First-principles data

vdW-DF-cx gives zinc-blende CdSe (space group F-43m) (-1.6% biaxial strain in the (001) plane) a calculated band-gap energy of 0.4 eV. As measured, unstrained CdSe (zincblende, F-43m) has a band gap of 1.7 eV (300 K). GGA-PBE gives TiAl3-type NbGa₃ a DOS within ~0.2 eV of E_F of 0.165 states/eV per atom and a mean magnitude of the group velocity on the Fermi surface of 3.359 10⁵ m/s. GW (G0W0 from PBE) gives antifluorite Rb₂S (at 8 GPa) a calculated band-gap energy of 4.1 eV. r²SCAN gives rock-salt LaTe (space group Fm-3m) (at 3 GPa) a volume of 33 Å3/atom. Experiment gives LaTe (Fm-3m) at ambient pressure a volume of 33.22 Å³/atom (diffraction). GGA-PBEsol gives CaZn2P2 (space group P-3m1) (-2% uniaxial strain along [0001]) a lowest zone-centre optic mode frequency (negative when imaginary) of 92.98 1/cm, a directionally averaged lattice thermal conductivity κ_L at 300 K of 7.490 W m⁻¹ K⁻¹, a lattice thermal conductivity perpendicular to the c axis at 300 K of 8.421 W m⁻¹ K⁻¹, a phonon thermal conductivity along the c-axis at 300 K of 5.630 W m⁻¹ K⁻¹ and a directionally averaged lattice thermal conductivity at 300 K without isotope scattering of 7.751 W m⁻¹ K⁻¹. Measurements on unstrained CaZn2P2 (P-3m1) find a thermal conductivity of 3.3 W/(m K) (295 K, experimental lattice thermal conductivity). GGA-PBEsol gives tetragonal AgGaS₂ (space group I-42d) (on the lattice of AgInS2) a calculated band-gap energy of 0.6 eV. Experimentally, unstrained AgGaS2 (chalcopyrite, I-42d) has a band gap of 2.73 eV (300 K). GGA-PBEsol gives trigonal Ti₃Ni₂ (space group P-3m1) an elastic stiffness constant C13 of 114.6 GPa, an elastic stiffness constant C33 of 182.8 GPa, an elastic stiffness constant C44 of 36.91 GPa, a highest spin magnetic moment among all atomic sites of 0.511 μB, a free-carrier plasma energy averaged over all directions of 3.300 eV and an in-plane Drude plasma frequency of 3.273 eV. GGA-PBEsol gives rhombohedral Al4C3 (space group R-3m) (+2.4% uniaxial strain along [0001], other dimensions held) a mean nearest-neighbour distance of 1.986 Å, a shortest Al–neighbor distance in the first coordination shell of 1.952 Å and a longest Al–neighbour distance in the first coordination sphere of 2.232 Å. GW (G0W0 from LDA) gives T2-MgAl₂C₂ (at 4 GPa) a calculated band-gap energy of 2.5 eV. GGA-PBEsol predicts that SrMg₂ Laves phase has a volume of 30 Å3/atom. Experimentally, it has a volume of 31.40 Å³/atom (diffraction). GGA-PBEsol gives ε-TiH₂ (space group I4/mmm) a lowest zone-centre optic mode frequency (negative when imaginary) of 1144 1/cm. PET-OMAD-S+D3(BJ) (machine-learned potential) gives hafnon (HfSiO₄) a volume of 11 Å3/atom. Experiment gives it a volume of 10.73 Å³/atom (diffraction).